TaNb2N3 (P-3m1) by revPBE -> density of states within about 0.2 eV of the Fermi level 0.453 states/eV per atom
ordered Sn0.5Si0.5C (P3m1) by DFT (PBEsol) -> lowest optical phonon at the zone centre (negative if imaginary) 82.90 cm⁻¹
ordered Sc0.5Al0.25In0.25N (Imma), Imma order with 62% unlike pairs by rev-vdW-DF2 (remark: doubtful) -> hole mass (harmonic mean over directions) 0.525 m_e
Ca4BiAs (I4mm), at 1 GPa by DFT (PBEsol) -> lowest optical phonon at the zone centre (negative if imaginary) 72.12 cm⁻¹
InBNSb (R3m) by DFT (PBEsol) -> lattice constant a 3.617 Å, lattice constant c 18.10 Å, density 6.351 g/cm³, mean distance to the nearest neighbour 1.885 Å, shortest distance from N to its first shell of neighbours 1.514 Å, longest distance from N to its first shell of neighbours 1.514 Å
nickel (Fm-3m) by DFT (PBEsol) -> density 9.402 g/cm³, mean distance to the nearest neighbour 2.447 Å, lattice constant a 3.461 Å, mean distance from the Ni site to its 12 nearest neighbours 2.447 Å [observed: density = 8.9 g/cm³ (cubic, 293 K), a = 3.51 Å (fcc, 298 K)]
ordered Al0.5Ga0.5N (P3m1) by PBE+D3(BJ) -> volume 10 Å³/atom
3C-carborundum, -1% biaxial strain in the (001) plane by DFT (PBE) (remark: without LO-TO splitting) -> highest zone-center phonon 789 cm-1 [observed: unstrained SiC (3C (zinc blende), F-43m): highest zone-centre phonon = 797.5 cm⁻¹ (292 K, FTIR reflectance)]
Fe2Rh3In (P-3m1), +1% biaxial strain in the (11-20) plane by PET-OMat-S (machine-learned potential) -> volume 15 Å³/atom
LiLaCdP2 (Pmmm), at 5 GPa by MACE-MPA-0 (machine-learned potential) -> volume 19 Å³/atom
Pb5Zn3S7Se (P3m1) by DFT (PBE) -> formation energy -0.5 eV/atom
Ti6AlSiC4 (P-6m2) by DFT (LDA) -> density of states within about 0.4 eV of the Fermi level 0.310 states/eV per atom
trizinc diantimonide (Pn-3m) by DFT (r2SCAN) -> density 5.896 g/cm³, mean distance to the nearest neighbour 2.719 Å, lattice constant a 6.280 Å, mean distance from the Zn site to its 4 nearest neighbours 2.719 Å [observed: Zn3Sb2 (phase not stated): density = 6.327 g/cm³]
Cu2AuAg (Pmm2) by DFT (PBEsol) -> longest distance from Ag to its first shell of neighbours 2.776 Å
Au2AgSn (P-6m2) by DFT (PBE) -> density of states within about 0.2 eV of the Fermi level 0.518 states/eV per atom, mean Fermi velocity 7.587 10⁵ m/s
Nb2W2Mo (C2/m), -3% biaxial strain in the (001) plane by DFT (PBEsol) -> computed band gap 0.0 eV